Task: estimate the r2SCAN0 result for ordered Ge$_{0.5}$Si$_{0.5}$O$_{2}$ (No. 65) (+3% uniaxial strain along [010]).
Answer: calculated min. direct gap 6.113 eV

Task: estimate the GW (G0W0 from PBE) result for Sb2SSeTe (R3m) ((0001) biaxial strain, ε∥ = +1.5%, ε⊥ = 0).
Answer: calculated min. direct gap 0.666 eV

Q: What does LDA give for In$_{2}$ScYN$_{4}$ (No. 10)?
A: The calculated min. direct gap is 2.148 eV.

Task: estimate the HSE06@PBE result for Al$_{2}$AsPO$_{8}$ (No. 82) (-1.2% biaxial strain in the (001) plane).
Answer: calculated min. direct gap 6.705 eV

Task: estimate the PBEsol result for antifluorite Na$_{2}$Se (No. 225).
Answer: calculated min. direct gap 1.987 eV

Q: What does HSE06@PBE give for LiBGeO$_{4}$ (No. 82) (-1.2% biaxial strain in the (001) plane)?
A: The calculated min. direct gap is 6.986 eV.

Task: estimate the PBEsol result for MoSSe (No. 187) (+0.8% biaxial strain in the (0001) plane).
Answer: calculated min. direct gap 0.760 eV

Task: estimate the HSE06+D3(BJ) result for Mg3ZnSe4 (P-43m) (on the lattice of ZnCd3Se4).
Answer: calculated min. direct gap 2.792 eV

Task: estimate the PBEsol result for LiCuIBr (P3m1).
Answer: calculated min. direct gap 1.736 eV

Task: estimate the HSE06@PBE result for ordered W$_{0.25}$Mo$_{0.75}$O$_{3}$ (No. 6) (+2% biaxial strain in the (001) plane).
Answer: calculated min. direct gap 4.192 eV

Q: What does PBE0@PBE give for Zn$_{2}$CdMgTe$_{4}$ (No. 8) (+1.5% biaxial strain in the (001) plane)?
A: The calculated min. direct gap is 2.478 eV.

Task: estimate the HSE06@PBE result for AlGaInN$_{3}$ (No. 156) (+2.4% uniaxial strain along [0001], other dimensions held).
Answer: calculated min. direct gap 1.719 eV

Q: What does PBE0@PBE give for MgZnHgTe3 (Imm2) (+1% biaxial strain in the (001) plane)?
A: The calculated min. direct gap is 2.091 eV.

Task: estimate the LDA result for Al3V3N8 (R-3m) (-1.5% biaxial strain in the (0001) plane).
Answer: calculated min. direct gap 0.286 eV

Task: estimate the GFN1-xTB (tight binding) result for ordered MoS$_{0.5}$Se$_{1.5}$ (No. 164) (remark: doubtful: it relaxed to a cell whose proportions differ from the given one's by over 8%).
Answer: calculated min. direct gap 1.139 eV

Task: estimate the PBE0 result for SnPb2SeTe2 (P-3m1) (+1.2% uniaxial strain along [11-20]).
Answer: calculated min. direct gap 1.067 eV

Q: What does PW91 give for GaNaO$_{2}$ (No. 194)?
A: The calculated min. direct gap is 1.484 eV.

Task: estimate the HSE06@PBE result for ordered Ga$_{0.5}$Al$_{0.5}$As (No. 8) (+0.8% uniaxial strain along [100]).
Answer: calculated min. direct gap 1.830 eV

Q: What does HSE06@PBE give for Cd2ZnS3 (I-4m2) (+3% uniaxial strain along [100], other dimensions held)?
A: The calculated min. direct gap is 2.106 eV.

Task: estimate the GW (G0W0 from PBE) result for YSeH (No. 187) (+2.4% uniaxial strain along [11-20]).
Answer: calculated min. direct gap 2.808 eV

Task: estimate the PBEsol result for Na2TaNbO6 (Fm-3m).
Answer: calculated min. direct gap 1.896 eV

Task: estimate the HSE06@PBE result for Al$_{2}$GaAs$_{3}$ (No. 156) (+1.6% uniaxial strain along [1-100], other dimensions held).
Answer: calculated min. direct gap 1.707 eV

Task: estimate the PBEsol result for ZnCr2O4 (I41/amd).
Answer: calculated min. direct gap 1.223 eV

Q: What does HSE06+D3(BJ) give for AgScO2 (P3m1)?
A: The calculated min. direct gap is 2.001 eV.

Q: What does r2SCAN give for InAlN2 (P3m1)?
A: The calculated min. direct gap is 0.589 eV.
When Al0.5In0.5N (alloy, wurtzite, P63mc) is measured, the optical gap is 2.56 eV (film, sputtered on sapphire, degenerate n-type 10^20-10^21 cm-3, Burstein-Moss shifted).

Task: estimate the PBE0 result for rhombohedral AlLaO$_{3}$ (No. 167).
Answer: calculated min. direct gap 6.326 eV
Experiment gives it a band gap of 5.6 eV (single crystal, optical measurement).

Q: What does HSE06@PBE give for LiGaS2 (P21)?
A: The calculated min. direct gap is 3.526 eV.
Measurements on LiGaS2 (orthorhombic Pna21) find a band gap of 4.15 eV (single crystal, optical absorption).

Q: What does GW (G0W0 from PBE) give for cubic perovskite SnPbO$_{3}$?
A: The calculated min. direct gap is 3.849 eV.
In experiments on SnPbO3 (Fd-3m), the band gap is 2.8 eV (powder, UV-vis diffuse reflectance).

Task: estimate the HSEsol result for a 2D sheet of ordered In$_{0.5}$Ga$_{0.5}$S (+2% biaxial strain in its plane).
Answer: calculated min. direct gap 2.327 eV

Task: estimate the GW (G0W0 from PBE) result for TiPbO$_{3}$ (No. 38).
Answer: calculated min. direct gap 4.177 eV

Task: estimate the HSE06@PBE result for SnZnSi2O6 (C2/c).
Answer: calculated min. direct gap 4.309 eV

Task: estimate the PBEsol result for Tl$_{2}$TeCl$_{6}$ (No. 225) (-1% uniaxial strain along [001]).
Answer: calculated min. direct gap 2.443 eV